Calculated properties

According to DFT-LDA, ZrS$_2$ (zirconium disulfide) (space group P4$_2$/nmc) has a volume of 20 Å³/atom. According to DFT (PBE), cubic nickel oxide (remark: doubtful) has a volume of 9 Å³/atom. Measurements on NiO (Fm-3m) find a volume of 9.11 Å³/atom (diffraction). At the PET-OMAD-S (machine-learned potential) level, TiHfCN (space group R$\bar{3}$m) (uniaxial [11$\bar{2}$0] strain of -1%) shows a volume of 11 Å³/atom. At the Stillinger-Weber (force field) level, ordered HgSe$_{0.5}$S$_{0.5}$ (space group P$\bar{4}$m2) (biaxially strained by -2.4% in the (100) plane) shows a volume of 26 Å³/atom.